r2SCAN gives Sr3Ir2O7 (P2/c) a maximum local magnetic moment of 0.35 Bohr magnetons, a magnetization of 0.00 T and a magnetic energy difference ΔE = E_other − E_FM (lowest-energy other order) of -3 meV per magnetic atom. In the lab, Sr3Ir2O7 (bilayer Ruddlesden-Popper, Ccce) shows an ordered moment of 0.35 μB (single crystal, for Ir, single-crystal neutron diffraction).
r2SCAN predicts that GaCr5Se8 (No. 216) has a maximum local magnetic moment of 3.55 Bohr magnetons, a magnetization of 0.66 T, a magnitude of the spin polarisation P at the Fermi energy of 67 % and a magnetic energy difference ΔE = E_other − E_FM (lowest-energy other order) of 32 meV per magnetic atom.
r2SCAN predicts that tau-boride Co20Al3B6 has a maximum local magnetic moment of 1.51 Bohr magnetons, a magnetization of 0.96 T, a magnitude of the spin polarisation P at the Fermi energy of 41 % and a magnetic energy difference ΔE = E_other − E_FM (lowest-energy other order) of 56 meV per magnetic atom. In the lab, it shows an ordered moment of 0.6 μB (for Co, thermomagnetic measurement) and a saturation moment per atom of 0.41 μB (Cr23C6 type).
r2SCAN+rVV10 predicts that Cs2PdAs2 (No. 63) (remark: the magnetic order is undecided) has a maximum local magnetic moment of 0.14 Bohr magnetons, a magnetization of 0.06 T and a magnitude of the spin polarisation P at the Fermi energy of 46 %.
r2SCAN predicts that Mn3Si (No. 225) has a maximum local magnetic moment of 3.08 Bohr magnetons, a magnetization of 0.26 T, a magnitude of the spin polarisation P at the Fermi energy of 100 % and a magnetic energy difference ΔE = E_other − E_FM (lowest-energy other order) of -124 meV per magnetic atom. In experiments on it, the ordered moment is 0.19 μB (single crystal, for Mn, single-crystal neutron diffraction).
r2SCAN gives Sr2Fe4GeP3 (No. 38) a maximum local magnetic moment of 2.47 Bohr magnetons, a magnetization of 0.00 T, a magnitude of the spin polarisation P at the Fermi energy of 0.00 % and a magnetic energy difference ΔE = E_other − E_FM (lowest-energy other order) of -133 meV per magnetic atom.
r2SCAN+U gives Fe8O9 (No. 2) a maximum local magnetic moment of 3.95 Bohr magnetons, a magnetization of 0.00 T and a magnetic energy difference ΔE = E_other − E_FM (lowest-energy other order) of -49 meV per magnetic atom.
r2SCAN predicts that Al2IrO6 (No. 150) has a maximum local magnetic moment of 1.06 Bohr magnetons, a magnetization of 0.00 T and a magnetic energy difference ΔE = E_other − E_FM (lowest-energy other order) of -82 meV per magnetic atom.
r2SCAN predicts that Sm3Mn4Sn4 (Immm) (remark: 4f moments left out) has a maximum local magnetic moment of 3.95 Bohr magnetons, a magnetization of 0.00 T, a magnitude of the spin polarisation P at the Fermi energy of 0.00 % and a magnetic energy difference ΔE = E_other − E_FM (lowest-energy other order) of -109 meV per magnetic atom.
r2SCAN+U predicts that SrCrF4 (I4/mcm) (remark: the magnetic order is undecided) has a maximum local magnetic moment of 3.07 Bohr magnetons, a magnetization of 0.53 T and a magnetic energy difference ΔE = E_other − E_FM (lowest-energy other order) of 0.0 meV per magnetic atom.
r2SCAN gives Gd3MnO7 (No. 63) a maximum local magnetic moment of 6.85 Bohr magnetons, a magnetization of 1.96 T, a magnitude of the spin polarisation P at the Fermi energy of 100 % and a magnetic energy difference ΔE = E_other − E_FM (lowest-energy other order) of 9 meV per magnetic atom.
HSE06 gives Gd2HgO4 (P-3m1) a maximum local magnetic moment of 6.86 Bohr magnetons, a magnetization of 0.00 T and a magnetic energy difference ΔE = E_other − E_FM (lowest-energy other order) of -2 meV per magnetic atom.
r2SCAN predicts that Cu5Cr2O10 (No. 2) (remark: the magnetic order is undecided) has a maximum local magnetic moment of 0.52 Bohr magnetons, a magnetization of 0.17 T and a magnetic energy difference ΔE = E_other − E_FM (lowest-energy other order) of 1 meV per magnetic atom.
r2SCAN predicts that MnCoAl5 (No. 123) (remark: the magnetic order is undecided) has a maximum local magnetic moment of 3.48 Bohr magnetons, a magnetization of 0.39 T, a magnitude of the spin polarisation P at the Fermi energy of 7 % and a magnetic energy difference ΔE = E_other − E_FM (lowest-energy other order) of 1 meV per magnetic atom.
r2SCAN+U predicts that TlMnF4 (No. 15) (remark: the magnetic order is undecided) has a maximum local magnetic moment of 3.29 Bohr magnetons, a magnetization of 0.51 T and a magnetic energy difference ΔE = E_other − E_FM (lowest-energy other order) of 0.0 meV per magnetic atom. Experimentally, TlMnF4 (phase not stated) has an ordered moment of 3.13 μB (for Mn, 1.34 K, neutron powder diffraction).
r2SCAN+U gives Bi5V2O12 (No. 5) a maximum local magnetic moment of 0.78 Bohr magnetons, a magnetization of 0.00 T and a magnetic energy difference ΔE = E_other − E_FM (lowest-energy other order) of -2 meV per magnetic atom.
r2SCAN predicts that Sc2CuSi2 (No. 12) (remark: the magnetic order is undecided) has a maximum local magnetic moment of 0.14 Bohr magnetons, a magnetization of 0.06 T and a magnitude of the spin polarisation P at the Fermi energy of 36 %.
r2SCAN gives W2Mn3Si (No. 194) a maximum local magnetic moment of 1.90 Bohr magnetons, a magnetization of 0.00 T, a magnitude of the spin polarisation P at the Fermi energy of 0.00 % and a magnetic energy difference ΔE = E_other − E_FM (lowest-energy other order) of -22 meV per magnetic atom.
r2SCAN predicts that LiRh (No. 187) (remark: the magnetic order is undecided) has a maximum local magnetic moment of 0.37 Bohr magnetons, a magnetization of 0.00 T, a magnitude of the spin polarisation P at the Fermi energy of 0.00 % and a magnetic energy difference ΔE = E_other − E_FM (lowest-energy other order) of -3 meV per magnetic atom.
r2SCAN+U gives FeVO4 (No. 109) a maximum local magnetic moment of 3.93 Bohr magnetons, a magnetization of 0.00 T and a magnetic energy difference ΔE = E_other − E_FM (lowest-energy other order) of -71 meV per magnetic atom. In experiments on FeVO4 (P-1), the ordered moment is 4.51 μB (for Fe, the largest of three sites, along the ellipse's major axis, at 2 K, by neutron diffraction).
r2SCAN predicts that Fe7Ga3 (No. 12) has a maximum local magnetic moment of 2.72 Bohr magnetons, a magnetization of 1.67 T, a magnitude of the spin polarisation P at the Fermi energy of 20 % and a magnetic energy difference ΔE = E_other − E_FM (lowest-energy other order) of 46 meV per magnetic atom.
r2SCAN+U predicts that CaMn2SnO6 (No. 86) has a maximum local magnetic moment of 4.08 Bohr magnetons, a magnetization of 0.84 T, a magnitude of the spin polarisation P at the Fermi energy of 100 % and a magnetic energy difference ΔE = E_other − E_FM (lowest-energy other order) of 9 meV per magnetic atom.
r2SCAN+U gives NiMnF6 (No. 148) a maximum local magnetic moment of 2.56 Bohr magnetons, a magnetization of 0.64 T and a magnetic energy difference ΔE = E_other − E_FM (lowest-energy other order) of 5 meV per magnetic atom. Measurements on it find a saturation moment per atom of 0.569 μB (LiSbF6 type, 4.2 K, magnetization vs 1/H).
r2SCAN predicts that ZrTiCo (Imma) (remark: the magnetic order is undecided) has a maximum local magnetic moment of 0.45 Bohr magnetons, a magnetization of 0.00 T, a magnitude of the spin polarisation P at the Fermi energy of 0.00 % and a magnetic energy difference ΔE = E_other − E_FM (lowest-energy other order) of -1 meV per magnetic atom.
r2SCAN gives LaCo4B (No. 191) a maximum local magnetic moment of 1.93 Bohr magnetons, a magnetization of 0.64 T and a magnitude of the spin polarisation P at the Fermi energy of 42 %. Experiment gives it a saturation moment per atom of 0.533 μB (CeCo4B type).
r2SCAN gives Cs2TaCl6 (No. 225) (remark: the magnetic order is undecided) a maximum local magnetic moment of 0.55 Bohr magnetons, a magnetization of 0.04 T and a magnetic energy difference ΔE = E_other − E_FM (lowest-energy other order) of 1 meV per magnetic atom.
r2SCAN gives AlIr2O6 (No. 150) (remark: the magnetic order is undecided) a maximum local magnetic moment of 0.33 Bohr magnetons, a magnetization of 0.21 T, a magnitude of the spin polarisation P at the Fermi energy of 45 % and a magnetic energy difference ΔE = E_other − E_FM (lowest-energy other order) of 0.0 meV per magnetic atom.
PBEsol predicts that VNiGa (No. 194) has a maximum local magnetic moment of 0.61 Bohr magnetons, a magnetization of 0.00 T, a magnitude of the spin polarisation P at the Fermi energy of 0.00 % and a magnetic energy difference ΔE = E_other − E_FM (lowest-energy other order) of -6 meV per magnetic atom.
r2SCAN predicts that V4Mn3Os (No. 47) has a maximum local magnetic moment of 2.88 Bohr magnetons, a magnetization of 0.07 T and a magnitude of the spin polarisation P at the Fermi energy of 28 %.
r2SCAN+U predicts that β-Sr2CrO4 (No. 33) (remark: the magnetic order is undecided) has a maximum local magnetic moment of 1.52 Bohr magnetons, a magnetization of 0.00 T and a magnetic energy difference ΔE = E_other − E_FM (lowest-energy other order) of -1 meV per magnetic atom.
r2SCAN predicts that Nb2CoB2 (No. 127) has a maximum local magnetic moment of 1.70 Bohr magnetons, a magnetization of 0.42 T, a magnitude of the spin polarisation P at the Fermi energy of 6 % and a magnetic energy difference ΔE = E_other − E_FM (lowest-energy other order) of 18 meV per magnetic atom.
HSE06 predicts that SrMn4O8 (No. 12) has a maximum local magnetic moment of 3.29 Bohr magnetons, a magnetization of 0.00 T and a magnetic energy difference ΔE = E_other − E_FM (lowest-energy other order) of -5 meV per magnetic atom.